Calculated properties

Compound	Space group	Case	Method	Remark	Result	observed
In2Ga2AlP5	Cm	Ru substituting for Ga (site 1 of 2), 1 in 6	r2SCAN0	doubtful: the k-points may have missed a band edge, or a crossing of bands	calculated energy separation between the highest filled and lowest empty states 0.000 eV	-
EuGe2-type barium disilicide	-	potassium on the barium site (K_Ba), 1 of 9 replaced	PET-MAD-S 1.6 (machine-learned potential)	-	substitution energy E_sub 1.09 eV	-
rock salt hafnium carbide	Fm-3m	-	r2SCAN	-	cell volume per atom 12.5 Å3/atom	-
Al2GaInO6	Cm	lead on the indium site (Pb_In), 1 of 4 replaced	PBEsol	-	substitution energy E_sub 2.96 eV	-
zinc blende SnGe (110)	-	8.6 Å layer with hydrogen surface passivation	PET-OMat-S (machine-learned potential)	-	excess energy per unit surface area vs. the bulk and free H2 molecules 0.340 J/m²	-
AlGaS3	C2/m	-	r2SCAN	doubtful	reciprocal of the direction-averaged inverse hole effective mass 0.521 m_e	-
MoW (010)	Cmmm	slab thickness = 6.7 Å	r2SCAN	-	density of states N(E) averaged over approximately EF ± 0.2 eV 0.862 states/eV per atom	-
indium (In)	Cmce	(001) slab, slab thickness = 10.1 Å	PBE+D3(BJ)	doubtful: it includes the strain energy of another functional's geometry	surface energy per unit area 0.48 J/m²	In (I4/mmm): mean surface energy = 0.674 J/m² (high temperature, near melting point)
WMoS4	Cm	sheet, 2 layers	HSE06@PBE	-	calculated lowest direct band-gap energy E_dir 2.130 eV	bulk WMoS4 (alloy, P63/mmc): smallest direct gap = 1.85 eV (photoluminescence)
MgZnSn2O6	R3	neutral Sn vacancy (site 1 of 2), 40-atom cell, from the pure elements	PBEsol	-	ΔEf 10.23 eV	-
A-type yttrium oxide	-	neutral oxygen self-interstitial (O_i), 30-atom simulation cell, O-rich chemical potentials	PBE	doubtful: it includes the strain energy of another functional's geometry	ΔEf 0.82 eV	-
rock salt cadmium oxide (001)	-	slab thickness = 11.8 Å	PBEsol	doubtful	WF 4.93 eV	-